Calculated properties

According to HSE, ordered PbS$_{0.5}$Se$_{0.5}$ (space group I4$_1$/amd, #141) (at p = 2 GPa) has a calculated smallest valence-to-conduction band gap at the same k-point of 0.661 eV. Experiment gives PbS0.5Se0.5 (alloy, Fm-3m) at ambient pressure a band gap of 0.33 eV (300 K).